Calculated properties

crystal, space group, system, functional, remark, result, experiment
Si3H, -, "two-dimensional (2D) nanosheet, bilayer, one layer rotated by 180°, H directly above H", DFT (LDA), -, valence band maximum below the vacuum level 4.73 eV, -
matlockite-type BaFI, P4/nmm, -, PET-MAD-S 1.6 (machine-learned potential), -, V/N 29.3 Å3/atom, volume 28.74 Å³/atom (diffraction)
WSe2 (tungsten diselenide), -, two-dimensional (2D) nanosheet, PBE+D3(BJ), -, a-axis length 3.283 Å; average nearest-neighbour interatomic distance 2.537 Å; vertical distance between the top and bottom atoms 3.372 Å, -
NbS2 (niobium disulfide), -, "two-dimensional (2D) nanosheet, two monolayers in the same orientation, sulfur above niobium", PBE+D3(BJ), -, work function Φ 6.09 eV, -
CuNiInSb, Pm, "(1,1) superlattice", DFT (LDA), -, DOS near EF (about ±0.4 eV) 0.405 states/eV per atom, -
BaSrMn2O6, P-3m1, "(2,2) superlattice", DFT-r2SCAN, not the ground state; doubtful, directionally averaged hole effective mass (harmonic mean) 3.122 m0, -
WSeTe, -, "two-dimensional (2D) nanosheet, bilayer, 180° twist, Te on top of W", vdW-DF-C09, doubtful, valence band maximum below the vacuum level 5.52 eV, -
In2Te3, -, "sheet, two layers, turned 180°, Te over Te", PBEsol+D3, -, DOS near EF (about ±0.2 eV) 0.451 states/eV per atom, -
Bi2SeTe2, -, "two-dimensional (2D) nanosheet, bilayer, 0° twist, Te atop Te", revPBE+D3(BJ), doubtful, valence band maximum below the vacuum level 5.46 eV, -
Cs2SnBr3Cl3, R3m, "(1,1) superlattice", PET-MAD-S 1.6 (machine-learned potential), -, bulk modulus 11 GPa, -
Ta2SiS2, -, "two-dimensional (2D) nanosheet, two monolayers in the same orientation, sulfur above tantalum", PBE+D3(BJ), -, computed VBM–CBM gap 0.00 eV, -
TaWMo2P4, Pmm2, -, SevenNet-l3i5 (machine-learned potential), -, bulk modulus 231 GPa, -
ordered Zr0.5Ti0.5S2, P-3m1, -, HSEsol, -, computed VBM–CBM gap 0.73 eV, -
Bi2Te3 (bismuth telluride), -, "two-dimensional (2D) nanosheet, 2L, θ = 0°, Te aligned over a deeper Te atom", RPBE+D3, -, valence band maximum below the vacuum level 5.05 eV, -
NbOS, -, two-dimensional (2D) nanosheet, PBE+D3(BJ), -, enthalpy of formation -1.58 eV/atom, -
InGaAl2O6, Pm, "(2,2) superlattice", optB86b-vdW, -, effective mass of electrons 0.31 m0, -